DFT results

* Y3CoAl3Si2 in No. 189: SevenNet-0 (machine-learned potential) (remark: without LO-TO splitting) highest-frequency Γ mode without LO–TO splitting 275 cm-1
* Pb2SnSTe2 in No. 139, at 3 GPa: HSE06 a-axis length 4.396 Å, unit cell dimension c 18.46 Å, mass per unit volume 7.637 g/cm3, mean nearest-neighbour distance 2.990 Å, minimum first-shell coordination distance d_min of Pb 2.877 Å, longest Pb bond length in the first coordination shell 3.250 Å
* Cu6ZnO8 in No. 225: LDA density of states within about 0.4 eV of the Fermi energy 0.472 states/eV per atom
* Cu4Ag5 in No. 139: r²SCAN density of states within about 0.2 eV of the Fermi energy 0.265 states/eV per atom
* ordered Sc0.5Al0.25Ga0.25N in No. 6: PBEsol a-axis length 5.940 Å, cell length b 3.341 Å, unit cell dimension c 9.953 Å, mass per unit volume 4.080 g/cm3, mean nearest-neighbour distance 1.953 Å, lattice parameter β (conventional cell) 90.02 °
* FeRhAl2 in No. 123, at the lattice parameters of FeCoAl2: r²SCAN net magnetization 0.07 μB per atom
* GeBiSbS4, nanosheet: r²SCAN electron affinity 4.96 eV
* WMn4Al in No. 216: PBEsol+SOC (remark: doubtful) largest local spin magnetic moment μ_spin 0.337 μ_B
* CrIBr2 in C2, spins ferromagnetic: optB88-vdW+U net magnetization 0.75 μB per atom
* ordered Zr0.125Ti0.875S in No. 187: SCAN (remark: doubtful: the average over energy may be far from the value at the Fermi level itself, and can even change the other way) density of states within about 0.4 eV of the Fermi energy 0.255 states/eV per atom
* LaAlTa2O8 in No. 3: PBE0 computed Eg^dir 6.122 eV, optical transition energy (median) 10.84 eV
* Hf2TiS5Se in No. 156: N12-SX computed band gap 0.71 eV
* strontium tungstate in No. 13: PBEsol (remark: doubtful) CBM effective mass 2.44 m0
* LiSr2AuO4 in No. 123, under biaxial strain of -2% in the (001) plane: r²SCAN directionally averaged hole effective mass (harmonic mean) 1.307 m0, strain energy 11.10 meV per atom, mean in-plane stress σ∥ (positive = tensile) -6.291 GPa
* SrPd2Pb2 in No. 129, at the lattice parameters of SrPd2Sn2: r²SCAN density of states within about 0.2 eV of the Fermi energy 0.493 states/eV per atom
* lanthanum pentanickel in No. 191, at the lattice parameters of PuNi5: PBEsol net magnetization 0.19 μB per atom
* SrAgAs in P-6m2: HSE06 atomic volume 25.5 Å³ per atom [lab value: SrAgAs (P63/mmc): volume = 24.55 Å³/atom (diffraction)]
* Co5Si3 in No. 65: PET-OMat-S (machine-learned potential) atomic volume 10.6 Å³ per atom
* Mg6CdAl in P4/mmm: HSE06 atomic volume 21.4 Å³ per atom
* LaScWO6 in No. 149: PET-OMat-S (machine-learned potential) (remark: without LO-TO splitting) highest-frequency Γ mode without LO–TO splitting 761 cm-1
* SrSi2-type barium disilicide, under biaxial strain of +1.5% in the (001) plane: r²SCAN lowest zone-center optical phonon frequency (negative if imaginary) 56.34 cm-1
* In3Al2GaN5Sb in Cm, on the lattice of In3Al2GaN5As: HSE06 computed band gap 0.00 eV
* Pt5CoCu4Bi2 in Cm: r²SCAN net magnetization 0.19 μB per atom
* Sn2Ta2O7 in No. 12: PBEsol computed Eg^dir 1.819 eV
* SnPtS4 in No. 10: SCAN CBM effective mass 0.54 m0
* ordered Mg0.5Hg0.5Te in No. 31, -0.75% [010] uniaxial strain: HSE06 longest Hg bond length in the first coordination shell 2.849 Å, mean strain normal to the load axis 0.239 %
* Sc2GeO5 in No. 15, -1% [010] uniaxial strain: SG4 CBM effective mass 0.91 m0
* SrAlGe in No. 187: rev-vdW-DF2 density of states within about 0.2 eV of the Fermi energy 0.414 states/eV per atom, avg. Fermi velocity vF 6.037 10⁵ m/s
* Y2W in No. 139, at 2 GPa: r²SCAN density of states within about 0.2 eV of the Fermi energy 1.412 states/eV per atom, avg. Fermi velocity vF 3.491 10⁵ m/s
* antifluorite Mg2Ge in Fm-3m, -1% biaxial strain in the (111) plane: r²SCAN atomic volume 21.0 Å³ per atom
* Hg3Zn5S6Se2 in P3m1: PET-MAD-S 1.6 (machine-learned potential) atomic volume 22.7 Å³ per atom
* Ca2AuZn2 in Immm: HSE06 (remark: doubtful: it includes the strain energy of another functional's geometry) E_form -0.41 eV/atom